Heusler MnNi2Sb, +2% strain along [001], no Poisson relaxation by LDA => magnetic moment 1.02 μB per atom; vs experimental value: unstrained MnNi2Sb (Fm-3m): saturation moment per atom 0.8175 μB (low-temperature magnetization)
CoAg7 intermetallic (I4/mmm, no. 139) by HSE06 => magnetic moment 0.00 μB per atom
Co3Ga intermetallic (Fm-3m, no. 225) by r2SCAN+SOC => magnetic moment 1.24 μB per atom
KUCuS3 (potassium uranium copper sulfide) (Cmcm, no. 63), +1.5% strain along [001], no Poisson relaxation by HSE06 => magnetic moment 0.33 μB per atom